Computed values

Y4Te3S4 [C2/m], +1.2% shear, axes [100] and [010]; PET-MAD-S 1.6 (machine-learned potential); energy relative to the unstrained cell 0.300 meV/atom; shear stress 0.284 GPa
Ga4B3As7 [R3m]; GGA-PBEsol; volume 19 Å³ per atom
ordered In0.5Al0.5P0.25As0.75 [R3m]; GGA-PBEsol (remark: doubtful); lattice thermal conductivity along the c axis at 300 K 7.790 W/(m K)
Fe2P-type Pd2Si; r²SCAN; density 9.455 g/cm³; mean distance to the nearest neighbour 2.461 Å; lattice constant a 6.477 Å; lattice constant c 3.493 Å; mean distance from the Pd site to its first shell of neighbours 2.734 Å [experimental value: density = 9.589 g/cm³ (Fe2P type, X-ray density), a = 6.528, c = 3.437 Å (Fe2P type)]
Rb6OTe2 [Fm-3m]; MACE-MPA-0 (machine-learned potential); longitudinal speed of sound in a polycrystal 2.445 km/s; transverse speed of sound in a polycrystal 1.468 km/s; elastic Debye temperature 141.8 K
TiNbSe4 [P2/m], biaxially strained by -1% in the (001) plane; vdW-DF3-opt2; density of states within about 0.2 eV of the Fermi level 0.492 states/eV per atom; energy relative to the unstrained cell 2.209 meV/atom; mean in-plane stress, positive in tension -1.606 GPa
In2B2AsP3 [P3m1]; HSE; volume 18 Å³ per atom
B7N4Sb3 [I-4m2]; PET-OMat-S (machine-learned potential); energy of formation 0.2 eV per atom
TiZrTaS6 [P3m1]; HSE06+D3(BJ); energy of formation -1.5 eV per atom
Rh2Ni3 [Immm], biaxially strained by -1.5% in the (100) plane; optB88-vdW; net moment 0.2 μB per atom
Ti5MoAu2 [P-4m2]; r²SCAN; volume 16 Å³ per atom
LaNiZnGe [R3m]; r²SCAN; resistivity at 300 K 49 μΩ cm
BeMg3Te3S [Cm]; GGA-PBEsol (remark: doubtful); mean electron mass 0.21 electron masses
Ta2NbCN2 [Pm]; GGA-PBEsol; density of states within about 0.2 eV of the Fermi level 0.228 states/eV per atom; shear modulus (Hill average) 172.2 GPa; Young's modulus (Hill average) 434.2 GPa; Poisson's ratio (Hill average) 0.261; longitudinal speed of sound in a polycrystal 6.682 km/s; transverse speed of sound in a polycrystal 3.799 km/s
HfZrCN [P-6m2]; HSE; density of states within about 0.2 eV of the Fermi level 0.208 states/eV per atom
Al2TeSe4 [I4/m]; DD-PBE0; theoretical smallest direct gap 2.521 eV
ordered Hf0.8Zr0.2S1.2Se0.8 [P3m1]; r2SCAN+D3(BJ)-ATM; volume 24 Å³ per atom
NbRuN2 [Pmc21]; AM05; density of states within about 0.2 eV of the Fermi level 0.392 states/eV per atom
ordered Hf0.5Zr0.5O2 [P2_1/m]; GGA-PBEsol (remark: without LO-TO splitting); top optical phonon 689 cm⁻¹
CdZn4Se4Te [Imm2]; Stillinger-Weber (force field) (remark: without LO-TO splitting); top optical phonon 328 cm⁻¹
La3CuAl3Si2 [P-62m]; PET-OMat-S (machine-learned potential); elastic constant C44 62.31 GPa; Poisson's ratio (Hill average) 0.273; longitudinal speed of sound in a polycrystal 4.884 km/s; transverse speed of sound in a polycrystal 2.730 km/s; elastic Debye temperature 322.8 K
Y2Co2In [Immm]; PBEsol+SOC; net moment 0.1 μB per atom
CdHg2Se2Te [Imm2]; PET-OMat-S (machine-learned potential); energy of formation -0.3 eV per atom
ZrCu2Ge2 [Fmmm]; r²SCAN; volume 15 Å³ per atom
Fe3Pt6MnNi2 [C2/m]; GGA-PBEsol (remark: not the ground state); net moment 1.3 μB per atom
Rb2PdF3Cl [Amm2]; r2SCAN+D3(BJ)-ATM (remark: doubtful); hole mass (harmonic mean over directions) 2.107 m_e
Pb2CdSn3Te6 [C2/m]; PET-MAD-S 1.6 (machine-learned potential); shear modulus (Hill average) 19.73 GPa; Young's modulus (Hill average) 50.61 GPa; Poisson's ratio (Hill average) 0.282; longitudinal speed of sound in a polycrystal 3.055 km/s; transverse speed of sound in a polycrystal 1.683 km/s; elastic Debye temperature 174.5 K
Ba2SiO4 [Fddd]; GGA-PBEsol; volume 17 Å³ per atom [experimental value: Ba2SiO4 (Pnma): volume = 15.84 Å³/atom (diffraction)]
InAl3P4 [Pmm2]; rev-vdW-DF2; volume 22 Å³ per atom
Mg2ZnN2 [I4/mmm], +2% uniaxial strain parallel to [100]; r²SCAN; theoretical smallest direct gap 0.750 eV
CrB-type ZrSi; vdW-DF2 (remark: without LO-TO splitting); top optical phonon 341 cm⁻¹
Rb4CdP2 [R-3m]; SevenNet-0 (machine-learned potential); lowest optical phonon at the zone centre (negative if imaginary) 42.02 cm⁻¹